Calculated properties

We ran SevenNet-l3i5 (machine-learned potential) on rhombohedral Cu1 O6 Sn2 Zn1 (space group R3) (remark: without LO-TO splitting) and found that its top optical phonon is 556 cm-1. When 3R-tungsten disulphide is calculated with r²SCAN+D3(BJ) (remark: without LO-TO splitting), the top optical phonon is 439 cm-1. Measurements on WS2 (P63/mmc) find a highest zone-centre phonon of 438.3 cm⁻¹ (powder, 300 K, infrared reflectance). We ran PBEsol on Mg3RuGa3Ge2 (space group P-62m) (remark: without LO-TO splitting) and found that its top optical phonon is 247 cm-1. When tetragonal ordered Mg$_{0.5}$Cd$_{0.25}$Zn$_{0.25}$S (space group P-4m2) is calculated with PET-OMat-S+D3(BJ) (machine-learned potential) (remark: without LO-TO splitting), the top optical phonon is 410 cm-1. When InGa6P7 (space group Imm2) (+2.4% biaxial strain in the (001) plane, other dimensions held) is calculated with r2SCAN (remark: without LO-TO splitting), the top optical phonon is 365 cm-1. We ran MACE-MPA-0+D3(BJ) (machine-learned potential) on trigonal ordered TlGaS$_{1.5}$Te$_{0.5}$ (space group P3m1) (remark: without LO-TO splitting) and found that its top optical phonon is 274 cm-1. We ran HSE06 on trigonal Sr$_{3}$Bi$_{2}$ (tristrontium dibismuthide) (space group P-3m1) (remark: without LO-TO splitting) and found that its top optical phonon is 120 cm-1. We ran MACE-MPA-0 (machine-learned potential) on rhombohedral ordered Ba$_{0.8}$Ca$_{0.2}$S (space group R-3m) (remark: without LO-TO splitting) and found that its top optical phonon is 254 cm-1. We ran PBEsol on trigonal Al3 Ga2 In1 Sb6 (space group P3m1) (under biaxial strain of +2% in the (11-20) plane, other dimensions fixed) (remark: without LO-TO splitting) and found that its top optical phonon is 305 cm-1. When tetragonal Al3 Cu1 Pd2 (space group P4/mmm) is calculated with PET-OMat-S (machine-learned potential) (remark: without LO-TO splitting), the top optical phonon is 306 cm-1. When In4GaAs5 (space group R3m) is calculated with r2SCAN (remark: without LO-TO splitting), the top optical phonon is 253 cm-1. Experimentally, In0.8Ga0.2As (alloy, F-43m) has a highest zone-centre phonon of 250 cm⁻¹ (far-infrared reflectivity). When triclinic ordered Zn$_{0.75}$Cd$_{0.25}$S$_{0.25}$Se$_{0.5}$Te$_{0.25}$ (space group P1) (ε_[001] = +0.8%, uniaxial) is calculated with r2SCAN (remark: without LO-TO splitting), the top optical phonon is 286 cm-1. When Ca3AsBr3 (space group Pm-3m) is calculated with r2SCAN (remark: without LO-TO splitting), the top optical phonon is 197 cm-1. We ran r2SCAN on rhombohedral As1 Br6 K2 Tl1 (space group R3) (remark: without LO-TO splitting) and found that its top optical phonon is 159 cm-1. We ran LDA on tetragonal In3 Zr1 (space group I4/mmm) (under biaxial strain of +2.4% in the (001) plane, other dimensions fixed) (remark: without LO-TO splitting) and found that its top optical phonon is 167 cm-1. When tetragonal ordered Mg$_{0.5}$Hg$_{0.5}$Se (space group I-42d) (ε = +2% along [001], all other strain components zero) is calculated with PET-OMat-S (machine-learned potential) (remark: without LO-TO splitting), the top optical phonon is 265 cm-1. When rhombohedral ordered Sr$_{2}$PBr$_{0.5}$I$_{0.5}$ (space group R-3m) is calculated with PBEsol (remark: without LO-TO splitting), the top optical phonon is 266 cm-1. When tetragonal Mo5 Pt2 Ti1 (space group P-4m2) is calculated with PBEsol (remark: without LO-TO splitting), the top optical phonon is 336 cm-1. We ran PBEsol on cubic Nb1 Rh1 Si1 (space group F-43m) (remark: without LO-TO splitting) and found that its top optical phonon is 294 cm-1. When orthorhombic Rh5 Ti1 (space group Cmmm) (under 15 GPa) is calculated with r2SCAN (remark: without LO-TO splitting), the top optical phonon is 287 cm-1. We ran PBEsol on tetragonal Cu2 S4 Si1 Sr1 (space group I-42m) ((001) plane strained biaxially by +1.2%) (remark: without LO-TO splitting) and found that its top optical phonon is 511 cm-1. We ran PBEsol on tetragonal Au1 Cd1 Cu1 Ge1 Te4 (space group I-4) (remark: without LO-TO splitting) and found that its top optical phonon is 212 cm-1. We ran MACE-MPA-0 (machine-learned potential) on orthorhombic MgGa$_{2}$O$_{4}$ (magnesium gallate) (space group Cmcm) (remark: without LO-TO splitting) and found that its top optical phonon is 663 cm-1. When MgGa2O4 (alloy, Fd-3m) is measured, the highest zone-centre phonon is 744 cm⁻¹ (Raman). We ran PBEsol on HfTiAu2 (space group P4mm) (remark: without LO-TO splitting) and found that its top optical phonon is 254 cm-1.